{"compound": "Sn8AuPd", "space_group": "C222", "method": "LDA", "remark": "doubtful: it includes the strain energy of another functional's geometry", "enthalpy of formation [eV per atom]": -0.17}
{"compound": "Ga2TeSe", "space_group": "P63mc", "method": "r2SCAN+D3(BJ)", "remark": "doubtful", "polycrystalline Poisson's ratio ν (Hill average)": 0.230}
{"compound": "Ag7Li", "space_group": "Fm-3m", "method": "LDA", "bulk elastic modulus [GPa]": 120}
{"compound": "Ag2AuRuLu4", "space_group": "R-3m", "method": "PBEsol", "enthalpy of formation [eV per atom]": -0.54}
{"compound": "ZnCdO2", "space_group": "P3m1", "system": "-1.2% (0001) biaxial strain", "method": "PBE", "strain energy Es [meV/atom]": 2.261, "mean in-plane normal stress in the tension-positive convention [GPa]": -1.909}
{"compound": "ZrNbC", "space_group": "P3m1", "method": "PBE", "average DOS within approximately ±0.2 eV of the Fermi level [states/eV per atom]": 1.014, "mean Fermi velocity ⟨vF⟩ [10⁵ m/s]": 2.694}
{"compound": "B3PAs2", "space_group": "Imm2", "system": "+0.8% biaxial strain in the (100) plane", "method": "rev-vdW-DF2", "wavenumber of the lowest-lying optical phonon at the Brillouin zone centre (negative if imaginary) [cm^-1]": 181.1}
{"compound": "GeSi2N4", "space_group": "Imma", "method": "PBE+D3", "computed minimum direct band gap [eV]": 1.730}
{"compound": "Ge2ZnO3", "space_group": "P4mm", "method": "LDA", "enthalpy of formation [eV per atom]": -1.36}
{"compound": "V3CrP3", "space_group": "C2/m", "method": "PBE", "largest local magnetic moment (spin contribution) [Bohr magnetons]": 0.000}
{"compound": "cubic BaTiO3", "space_group": "Pm-3m", "system": "+0.75% biaxial strain in the (110) plane", "method": "PBE", "volume per atom [Å3/atom]": 13.2, "experiment": "unstrained BaTiO3 (Pm-3m): volume 12.87 Å³/atom (diffraction)"}
{"compound": "SiGe", "space_group": "Cm", "system": "+3% (001) biaxial strain", "method": "PBE", "strain energy Es [meV/atom]": 20.56, "mean in-plane normal stress in the tension-positive convention [GPa]": 4.744}
{"compound": "GaBAsSb", "space_group": "Immm", "method": "r2SCAN", "average DOS within approximately ±0.2 eV of the Fermi level [states/eV per atom]": 0.389, "mean Fermi velocity ⟨vF⟩ [10⁵ m/s]": 9.739}
{"compound": "WPbLi2O6", "space_group": "P4/m", "method": "PBE+U", "volume per atom [Å3/atom]": 12.4}
{"compound": "CrV3O8", "space_group": "Immm", "method": "SevenNet-l3i5 (machine-learned potential)", "volume per atom [Å3/atom]": 10.4}
{"compound": "Mg2Cu2SiGeO8", "space_group": "Imm2", "method": "PBEsol", "enthalpy of formation [eV per atom]": -1.95}
{"compound": "PtSe2", "system": "two-dimensional crystal, uniaxially strained in-plane by +1%, normal to a shortest lattice vector, remaining dimensions unchanged", "method": "PBEsol", "computed minimum direct band gap [eV]": 1.468}
{"compound": "SnTiZrSe6", "system": "two-dimensional crystal", "method": "HSE06", "VBM depth below vacuum [eV]": 6.20}
{"compound": "Ga2MgS2Se2", "space_group": "C2", "system": "(001) in-plane biaxial strain of +2.25%, no out-of-plane cell relaxation", "method": "PBEsol", "computed band gap [eV]": 2.11}
{"compound": "VFeLa2S6", "space_group": "Fm-3m", "method": "PW91", "magnetic moment per atom [μ_B/atom]": 0.42}
{"compound": "AlMn6Si", "space_group": "Pm-3", "method": "SevenNet-l3i5 (machine-learned potential)", "remark": "without LO-TO splitting", "highest-frequency Γ mode without LO–TO splitting [cm^-1]": 378}
{"compound": "GaInNAs", "space_group": "R3m", "method": "MACE-MPA-0 (machine-learned potential)", "single-crystal elastic constant C44 [GPa]": 21.67}
{"compound": "Cd2SSe", "space_group": "P3m1", "system": "+3% (11-20) biaxial strain", "method": "MACE-MPA-0 (machine-learned potential)", "wavenumber of the lowest-lying optical phonon at the Brillouin zone centre (negative if imaginary) [cm^-1]": 39.75}
{"compound": "VWS4", "space_group": "Cmmm", "method": "PBE", "remark": "without LO-TO splitting", "highest-frequency Γ mode without LO–TO splitting [cm^-1]": 439}
{"compound": "GeGa2Te4", "space_group": "R-3m", "system": "with the lattice vectors of GeSb2Te4", "method": "rVV10", "remark": "without LO-TO splitting", "highest-frequency Γ mode without LO–TO splitting [cm^-1]": 150}
{"compound": "NbTi3C4", "space_group": "R-3m", "method": "PBE", "average DOS within approximately ±0.2 eV of the Fermi level [states/eV per atom]": 0.257}
{"compound": "Bi2Zn3", "space_group": "Pn-3m", "method": "PET-OMAD-S (machine-learned potential)", "volume per atom [Å3/atom]": 26.9}
{"compound": "BiNaCs2F6", "space_group": "P4/mmm", "method": "PBEsol", "enthalpy of formation [eV per atom]": -2.59}
{"compound": "corundum-type Ga2O3", "system": "+2% strain along the [0001] axis, no transverse cell relaxation", "method": "r2SCAN", "hole effective mass (harmonic mean over directions) [m0]": 1.320, "strain energy Es [meV/atom]": 4.294, "uniaxial stress (tension positive) [GPa]": 7.233}
{"compound": "BiAuSe2", "space_group": "P3m1", "method": "PBEsol", "volume per atom [Å3/atom]": 28.7}
{"compound": "CuIn2", "space_group": "Fm-3m", "method": "PBEsol", "remark": "without LO-TO splitting", "highest-frequency Γ mode without LO–TO splitting [cm^-1]": 159}
{"compound": "HgCd3Se4", "space_group": "Cm", "method": "r2SCAN", "computed minimum direct band gap [eV]": 0.622}